First-principles data

In experiments on Sb (Fm-3m), the volume is 24.49 Å³/atom (diffraction). SevenNet-0 (machine-learned potential) gives Sb [Fm-3m] an atomic volume of 27.6 A^3/atom.